PBE+D3(BJ) gives a sheet of BiSbSe2Te (R3m) (3 layers) an electron affinity (EA) of 4.76 eV.
PBE+D3(BJ) gives Sn₄Si₇Ge (No. 8) a SnSi₂–SnGe₂ mixing energy (Cm endmembers as reference) of 3.189 meV/atom.
HSE06 gives the (010) surface of brookite TiO2 (Pbca) (4.6 Å film) an IP of 9.17 eV. As measured, TiO2 (anatase, I41/amd) has an ionisation energy of 7.3 eV (valence band maximum relative to vacuum).
LDA gives P substituting for B in AlB2-type VB2 (P6/mmm) (1 in 16) (remark: doubtful: it includes the strain energy of another functional's geometry) a ΔE_sub of 3.42 eV.
PBEsol predicts that IrPdGe (100) (No. 129) (7.7 Å film) has a surface energy of 1.61 J/m2.
PBE predicts that a neutral Zn vacancy (site 2 of 3) in MgHgZn3S5 (Cm) (30-atom cell) has a mean radial displacement of the defect's first coordination shell (positive outward) of 0.074 angstrom and a maximum atomic displacement in the host lattice of 0.130 angstrom.
PBE predicts that KMgAs (No. 59) (under -3% of biaxial strain in the (100) plane (on the ordered crystal's own axes)) has a length of lattice vector a of 4.440 angstrom, a lattice constant b of 4.626 angstrom and a cell length c of 7.632 angstrom.
PBE0@PBE predicts that an atomically thin sheet of δ-GaSe (No. 186) (4 layers) has a calculated minimum direct band gap of 2.439 eV. In the lab, GaSe (P63mc) shows a band gap of 3.5 eV (film, 1 layer, 77 K, scanning tunnelling spectroscopy).